First-principles data

According to PET-MAD-S 1.6 (machine-learned potential), HgCd$_4$Te$_5$ in Imm2 has a shear modulus (Hill average) of 8.85 GPa, a Young's modulus (Hill average) of 24.60 GPa, a Poisson's ratio (Hill average) of 0.390, a longitudinal speed of sound in a polycrystal of 2.845 km/s, a transverse speed of sound in a polycrystal of 1.208 km/s and an elastic Debye temperature of 124.0 K.
At the TPSS level, SnGe in P-6m2 shows a density of states within about 0.4 eV of the Fermi level of 0.092 states/eV per atom.
At the r²SCAN level, CdZn3W4O16 in P2 (remark: doubtful: two programs disagree under PBEsol) shows a mean electron effective mass of 1.58 electron masses.
At the LDA level, VTa$_4$C$_2$N$_3$ in P3m1 shows a density of states within about 0.2 eV of the Fermi level of 0.469 states/eV per atom.
In the lab, NbO (Pm-3m) at ambient pressure shows a resistivity of 21 μΩ cm (295 K). According to r²SCAN, niobium monoxide in Pm-3m (at p = 2.5 GPa) has a resistivity at 300 K of 18 μΩ cm.
According to PET-OMat-S (machine-learned potential), FeCo$_2$Si in Fm-3m (+2.25% (001) biaxial strain) has a volume of 11 Å³ per atom.
At the GGA-PBEsol level, AuYO$_2$ in P6$_3$/mmc shows a lowest optical phonon at the zone centre (negative if imaginary) of 23.74 cm⁻¹, a mean electronic relative permittivity of 5.696, a long-wavelength refractive index (mean over directions) of 2.387 and a birefringence (extraordinary less ordinary index) of -0.137.
According to PET-OMAD-S (machine-learned potential), ZnHg$_2$Cd$_3$S$_6$ in P3m1 has a formation energy of -0.5 eV per atom.
At the WC level, AgCuAu2 in Pmm2 (remark: doubtful: it includes the strain energy of another functional's geometry) shows a formation energy of 0.0 eV per atom.
At the r2SCAN-L level, HfPbGe2O8 in C2/m shows a mean electron effective mass of 0.30 electron masses.
In the lab, VAg2PO6 (C2/m) shows a volume of 12.33 Å³/atom (diffraction). According to MACE-MPA-0 (machine-learned potential), VAg$_2$PO$_6$ in C2/m has a volume of 13 Å³ per atom.
According to r2SCAN+D3(BJ)-ATM, barium hexafluorohafnate in R-3m has a volume of 15 Å³ per atom.